Compound  Symmetry  Case  Theory  Calculated electronic band gap [eV]  expt.
Ba1 Pb2 Sn1 Te4  P2/m, #10  -  HSE06  1.10  -
Cd1 F6 Th1  Fm3̄m, #225  at the lattice parameters of CaThF₆  r2SCAN+D3(BJ)  6.25  -
C2 Ti1 W1  Amm2, #38  -  MS-PBEl  0.00  -
N4 Ti3  C2/m, #12  at the lattice parameters of Hf₃N₄  HSE06  1.36  unstrained N4 Ti3 (phase not stated): optical gap 0.93 eV
Mg3Hf3NiPd5  Cmm2  at 4 GPa  HSE06  0.00  -
C1 Ga1 O1 Sc1  R3̄m, #166  -  r2SCAN  0.82  -
B2 Hf1 V1  Amm2, #38  -  optB88-vdW  0.00  -
Ge1 Se2 Sn1  P4/mmm, #123  -  SCAN  0.00  -
Ga1 Ge1  Cm, #8  -  HSE06  0.00  -
K2Ti2O5  C2/m  -  PBEsol+DMFT  4.70  -
KIrS2  P-3m1  -  LDA+SOC  1.11  -
Al5 In1 N3 P3  P3m1, #156  -  HSE06  0.16  -
Pb2 S2 Se3 Zn3  R3m, #160  -  r2SCAN50  3.35  -
Ge1 P2  Pa3̄, #205  pressurized to 4 GPa  r2SCAN  0.00  -
Mg1 N2 Si1  I4̄2d, #122  at the lattice parameters of CdSiN₂  r2SCAN50  7.54  unstrained Mg1 N2 Si1 (Pna21): band gap 5.6 eV (X-ray emission and absorption)
wurtzite MgTe  P63mc  -2% uniaxial strain along [11-20]  LDA (VWN)  2.16  unstrained MgTe (β, wurtzite, P63mc): band gap 3.49 eV (direct)
MgCdPt2In2  P-4m2  -1% biaxial strain in the (001) plane  HSEsol  0.00  -
As2 In5 N1 P2  R3m, #160  pressurized to 3 GPa  r2SCAN  0.00  -
Ba2CrSbO6  Fm-3m  -  PBEsol+U  1.13  -
ferroelectric LiNbO3  R3c  -1% biaxial strain in the (0001) plane  MN15-L  4.27  unstrained LiNbO3 (R3c): optical gap 3.81 eV (optical absorption)
C  Fd3̄m, #227  +2.4% strain along the [111] axis, no transverse cell relaxation  rev-vdW-DF2  4.41  unstrained C (diamond, Fd-3m): band gap 5.47 eV
Cd1 Mg2 S3  P3m1, #156  -  DSH  4.02  -
2H-Ag  -  -  PBEsol+D3(BJ)  0.00  Ag (phase not stated): band gap 0 eV (a metal, no gap)
Cd2 S1 Se1  I4₁/amd, #141  -  HSE06  0.65  -